First-principles data

When AuCu2Al [P2_1/m, No. 11] is calculated with TM (remark: doubtful: it includes the strain energy of another functional's geometry), the energy relative to the P4/mmm structure is 31.95 meV/atom.
When CoPd5 [R32, No. 155] (ε_biax = -3% in the (0001) plane, all other strains zero) is calculated with MEAM (force field), the energy relative to the unstrained cell is 49.67 meV/atom and the mean in-plane stress, positive in tension is -21.09 GPa.
We ran PBEsol on Na2HgSiS3Se [Cm, No. 8] and found that its static dielectric constant is 11.2.
We ran HSE06 on LaOs2Hg2C [P4/mmm] and found that its calculated band gap is 0.00 eV.
We ran r2SCAN+D3(BJ) on C4H11NO2 [P2_1/c, No. 14] (under an applied pressure of 3 GPa) and found that its lowest optical phonon at the zone centre (negative if imaginary) is 72.39 cm⁻¹.
We ran rVV10 on MoCo3 [P-6m2] and found that its calculated band gap is 0.00 eV.
We ran HSE06 on Lu4FeMg3 [P4/mmm, No. 123] (keeping the Lu4FeZn3 lattice) and found that its calculated band gap is 0.00 eV.
When Hg2Cd3Se3Te2 [Cm, No. 8] is calculated with r2SCAN, the volume is 31.6 Å³/atom.
Measurements on RuGe (B20 cubic, P213) find a band gap of 0.15 eV (ceramic, electrical resistivity). We ran PBEsol on RuGe [P6_3/mmc, No. 194] (input structure: wurtzite (B4)) and found that its calculated band gap is 0.00 eV.
When KSbI4 [C2/m] (+1.5% biaxial strain in the (100) plane, other dimensions held) is calculated with GW (G0W0@HSE06), the calculated smallest direct gap is 2.957 eV.
When CrIBr2 [C2, No. 5] (collinear AFM, moments changing sign from one (100) plane to the next) is calculated with rVV10, the largest spin moment on one atom is 2.861 μB and the energy relative to the ferromagnetic start is 11.42 meV per Cr atom.
We ran r2SCAN on RbLiGeF6 [P312, No. 149] (remark: doubtful) and found that its hole mass (harmonic mean over directions) is 7.915 m_e.
When ZrPt3Se6Te2 [P3m1, No. 156] is calculated with HSE06+D3(BJ), the density of states within about 0.4 eV of the Fermi level is 0.185 states/eV per atom.
When Hf2AuAl [I4/mmm, No. 139] is calculated with PBEsol, the bulk modulus is 137 GPa.
When UPt2Sn [P6_3/mmc, No. 194] (under biaxial strain of +0.8% in the (0001) plane) is calculated with r2SCAN (remark: doubtful), the energy relative to the unstrained cell is 1.121 meV/atom and the mean in-plane stress, positive in tension is 1.121 GPa.
When NiPtPd4Au2 [I4/mmm, No. 139] is calculated with r2SCAN, the density is 14.68 g/cm³, the mean distance to the nearest neighbour is 2.714 Å, the lattice constant a is 3.935 Å, the lattice constant c is 15.68 Å and the mean distance from the Ni site to its 12 nearest neighbours is 2.722 Å.
When GdNb2Al4 [I4/mmm, No. 139] is calculated with PBEsol+DMFT, the largest lasting moment of a d shell in the paramagnet is 0.117 μB, the largest instantaneous moment of a d shell is 1.756 μB and the mass enhancement of the quasiparticles is 1.063.
When TiFe4Ir [F-43m] (-2.4% uniaxial strain along [001]) is calculated with PBEsol, the density of states within about 0.2 eV of the Fermi level is 1.198 states/eV per atom, the spin polarisation near the Fermi level is -10.20 %, the largest spin moment on one atom is 1.663 μB, the orbital moment of the most magnetic element is 0.078 μB, the energy relative to the unstrained cell is 5.346 meV/atom and the uniaxial stress, positive in tension is -5.847 GPa.
When Rb3ClBr2 [P-3m1, No. 164] is calculated with PBEsol, the hole mass (harmonic mean over directions) is 1.707 m_e, the shear modulus (Hill average) is 7.37 GPa, the Young's modulus (Hill average) is 18.94 GPa, the elastic constant C11 is 24.01 GPa and the elastic constant C12 is 8.23 GPa.
When YHg2Al2 [I4/mmm] is calculated with PBEsol+SOC, the formation energy is -0.44 eV/atom.
When Co4Ni4N [I4/mmm, No. 139] (uniaxially strained by +1.2% along [001]) is calculated with SevenNet-l3i5 (machine-learned potential), the volume is 10.4 Å³/atom.
We ran SOGGA on Co4PdPt3 [Cm, No. 8] ([100]–[010] shear strain: +2.25%) and found that its density of states within about 0.2 eV of the Fermi level is 0.941 states/eV per atom, its spin polarisation near the Fermi level is -69.61 % and its largest spin moment on one atom is 1.917 μB.
We ran PBE0 on BaMnBi2O8 [C2/m, No. 12] and found that its largest spin moment on one atom is 2.920 μB.
We ran r2SCAN+rVV10 on V2MoS6 [P-6m2, No. 187] and found that its calculated band gap is 0.00 eV.